Calculated properties

cubic BaF₂ in No. 225 (-1.6% biaxial strain in the (110) plane) was studied in GW (G₀W₀@r2SCAN), where its theoretical E_gap equals 9.86 eV. In experiments on unstrained BaF2 (Fm-3m), the band gap is 10.6 eV. Within PET-OMat-S (machine-learned potential), trigonal V₂Ni in No. 164 is found to have a softest optical mode frequency at q = 0 (negative if unstable) of 69.72 cm^-1. tetragonal SrMgMnPt₂ in No. 119 was studied in BLYP (remark: not the ground state), where its V/N equals 22.2 Å³/atom. Within rVV10, monoclinic MgThI₄Br₂ in No. 12 is found to have a harmonic mean of the directional hole effective masses of 1.465 m0, a Hill shear modulus of 6.50 GPa, a Young's modulus E in the Hill approximation of 16.78 GPa, a highest Γ-point phonon frequency of the simulation cell of 258.0 cm^-1, a formation energy referenced to the P-31m phases of MgThI₆ and MgThBr₆ of 1.807 meV/atom and a VRH Poisson's ratio of 0.290. Within r2SCAN, cubic ordered In₀.₂₅Ga₀.₇₅N in No. 215 is found to have a theoretical E_gap of 1.34 eV. In experiments on In0.25Ga0.75N (alloy, P63mc), the band gap is 2.55 eV (film, 105 nm, 295 K, optical transmission). tetragonal Li₂SrTiO₄ in No. 121 was studied in r2SCAN+SOC, where its harmonic mean of the directional hole effective masses equals 2.769 m0. Within PBEsol, orthorhombic SrNiSiGe₂ in No. 42 is found to have a DOS near EF (about ±0.4 eV) of 0.336 states/eV per atom, a highest Γ-point phonon frequency of the simulation cell of 333.9 cm^-1 and a formation energy referenced to the I4mm phases of SrNiSi₃ and SrNiGe₃ of 13.93 meV/atom. cubic CsRbKSb in No. 216 was studied in PBEsol, where its Hill shear modulus equals 8.39 GPa, its Young's modulus E in the Hill approximation equals 20.92 GPa, its C11 equals 20.33 GPa, its C12 equals 10.51 GPa and its C44 equals 12.01 GPa.